First-principles data

Crystal	Space group	Case	Method	Remark	Highest zone-center phonon [cm-1]	measured
FeNi7	C2/m	-	PET-OMat-S (machine-learned potential)	without LO-TO splitting	297	-
trigonal ordered Si0.5Ge0.5	P3m1, #156	under biaxial strain of -0.75% in the (0001) plane	Tersoff (force field)	without LO-TO splitting	505	Si0.5Ge0.5 (diamond-type random alloy, Fd-3m): highest zone-centre phonon 490 cm⁻¹ (film, 300 K, Raman scattering)
TaCrN2	Imm2	-	MACE-MPA-0 (machine-learned potential)	without LO-TO splitting	493	-
rutile GeO2	P42/mnm	at 9 GPa	PET-MAD-S 1.6 (machine-learned potential)	without LO-TO splitting	888	GeO2 (rutile-type, P42/mnm) at ambient pressure: highest zone-centre phonon 873 cm⁻¹ (300 K, micro-Raman spectroscopy)
PtHg2	P4/mmm	+3% uniaxial strain along [110], other dimensions held	PBEsol	without LO-TO splitting	156	-
Cu3Au-type Ni3Pt	-	-	EAM (force field)	without LO-TO splitting	287	-
GeSi3	P3m1	-	PBEsol	without LO-TO splitting	492	Si0.75Ge0.25 (diamond-type random alloy, Fd-3m): highest zone-centre phonon 502 cm⁻¹ (film, 300 K, Raman scattering)
YHfC2	R-3m	on the lattice of YNbC2	PBEsol	without LO-TO splitting	644	-